{"formula": "trigonal InSb5Te9", "sg": "P3m1, trigonal", "case": "Sb-site Si (site 4 of 5), 6.67% Si", "xc": "MN15", "remark": "doubtful", "calculated largest energy gap near the Fermi level [eV]": 0.229, "calculated energy separation between the highest filled and lowest empty states [eV]": 0.000, "total spin magnetic moment of the cell [μ_B]": 0.500, "max. atomic spin moment m_s [μ_B]": 0.039}
{"formula": "lithium azide (LiN3)", "sg": "C2/m", "case": "(010) surface, 6.6 Å film", "xc": "r2SCAN+rVV10", "EA [eV]": 1.7}
{"formula": "powellite (CaMoO4)", "xc": "PET-OMAD-S (machine-learned potential)", "volume [Å³ per atom]": 13, "measured": "volume 12.99 Å³/atom (298 K, diffraction)"}
{"formula": "rhombohedral Cl6LiNa2Tl", "sg": "R3, rhombohedral", "case": "neutral vacancy on the Na sublattice (site 2 of 2), 40-atom cell", "xc": "LDA", "remark": "doubtful: the moment doesn't fit the electron count, so bands are partly filled on this k-mesh", "total spin magnetic moment of the cell [μ_B]": 0.688, "max. atomic spin moment m_s [μ_B]": 0.055}
{"formula": "cubic Cs2I6Po", "sg": "Fm-3m, cubic", "xc": "DD-r2SCANH", "calculated largest energy gap near the Fermi level [eV]": 3.008, "calculated energy separation between the highest filled and lowest empty states [eV]": 3.008}
{"formula": "Pt6PdSn", "sg": "P4/mmm", "case": "neutral Pt vacancy (next to 4 Pd and 8 Pt), 32-atom cell, from the pure elements", "xc": "PET-OMat-S (machine-learned potential)", "formation enthalpy [eV]": 1.5}
{"formula": "orthorhombic Br4Li2Mg", "sg": "Cmmm, orthorhombic", "case": "Br-site I (5-fold site), 3.12% I", "xc": "HSE06", "calculated largest energy gap near the Fermi level [eV]": 5.558, "calculated energy separation between the highest filled and lowest empty states [eV]": 5.558}
{"formula": "(110)-oriented tetragonal Al2BiSb surface", "sg": "I-42d, tetragonal", "case": "4.4 Å film", "xc": "TASK", "EA [eV]": 3.1}